According to r²SCAN, Ba4S3O (space group C2/m, No. 12) (on the lattice of Ra4S3O) has a mean distance to the nearest neighbour of 3.091 Å and a mean distance from the Ba site to its 6 nearest neighbours of 3.187 Å. According to OFR2, Al3AsSb2 (space group P-4m2) has a calculated band gap of 0.94 eV. At the PET-OMAD-S (machine-learned potential) level, ordered In2S0.5Se0.5 (space group C2/m, No. 12) (-1% biaxial strain in the (001) plane) (remark: without LO-TO splitting) shows a top optical phonon of 172 cm-1. At the LDA level, ordered Ba0.5Sr0.5Cl2 (space group P4/mmm, No. 123) (remark: doubtful: it includes the strain energy of another functional's geometry) shows an energy of mixing from SrCl2 and BaCl2 in the Fm-3m structure of 8.299 meV/atom. At the PET-OMat-S (machine-learned potential) level, Y4RuNi3 (space group P4/mmm) shows an elastic constant C44 of 29.87 GPa, a Poisson's ratio (Hill average) of 0.321, a longitudinal speed of sound in a polycrystal of 4.450 km/s, a transverse speed of sound in a polycrystal of 2.284 km/s and an elastic Debye temperature of 283.4 K. At the HSE06 level, In7P2As5 (space group R3m, No. 160) shows a calculated band gap of 0.61 eV. According to HSE06, YSc2AlN4 (space group R-3m) (+0.8% biaxial strain in the (10-10) plane) has a strain normal to the (10-10) plane of -0.498 %. According to SevenNet-l3i5 (machine-learned potential), PtNi3Sc2 (space group R-3m, No. 166) (remark: without LO-TO splitting) has a top optical phonon of 327 cm-1. At the LDA level, InAlCa (space group I4/mmm, No. 139) shows a volume of 23.7 Å³/atom. At the GGA-PBEsol level, MnSrGe (space group P4/nmm, No. 129) (+2% uniaxial strain along [001]) shows a volume of 24.1 Å³/atom. In the lab, unstrained MnSrGe (P4/nmm) shows a volume of 24.26 Å³/atom (diffraction). At the optPBE-vdW level, SrZn2Al2 (space group P4/mmm) (remark: without LO-TO splitting) shows a top optical phonon of 259 cm-1. At the GGA-PBEsol level, ordered Ba1.5Sr0.5Ag2Te3 (space group Cm, No. 8) shows an energy of formation of -1.04 eV/atom. At the PBEsol+SOC level, CrAu5 (space group Cmmm) shows a density of states within about 0.4 eV of the Fermi level of 0.436 states/eV per atom, a largest spin moment on one atom of 3.569 μB and a largest orbital moment on one atom, in size of 0.027 μB. At the GGA-PBEsol level, Nb6CN5 (space group P-6m2) shows a bulk modulus of 328 GPa. At the r²SCAN level, SnCd3SeTe3 (space group P4/mmm, No. 123) shows a volume of 27.9 Å³/atom. At the HSE06 level, YTi2N3 (space group I4/mmm) (at 6 GPa) shows a density of states within about 0.2 eV of the Fermi level of 0.276 states/eV per atom. According to r²SCAN, IrPS (space group P213) has a volume of 15.2 Å³/atom. According to r²SCAN, δ′-niobium nitride (-0.75% uniaxial strain along [1-100]) has a calculated band gap of 0.00 eV. Experimentally, unstrained NbN (δ, cubic, Fm-3m) has a band gap of 0 eV (a metal, no gap). According to HISS, HgZnS2 (space group I-42d) (at 4.5 GPa) has a calculated smallest direct gap of 2.268 eV. At the HISS level, CoPdNi4 (space group P3m1) (-1.2% uniaxial strain along [11-20]) (remark: doubtful: the cell isn't fully relaxed) shows a calculated band gap of 0.00 eV. At the LDA level, Ag2MgSiS4 (space group I-42m, No. 121) (at 2 GPa) shows a static permittivity of 8.4. At the HSE03 level, Heusler GaCo2Fe shows a lowest optical phonon at the zone centre (negative if imaginary) of 181.6 cm⁻¹. According to GGA-PBEsol, ZnGeAsSb (space group Cc) has an energy of formation of -0.04 eV/atom. According to r²SCAN, Y2ZrC2N (space group C2/m) has a density of 5.793 g/cm³, a mean distance to the nearest neighbour of 2.404 Å, a lattice constant a of 18.23 Å, a lattice constant b of 3.433 Å, a lattice constant c of 5.945 Å and a β of the conventional cell of 108.9 °.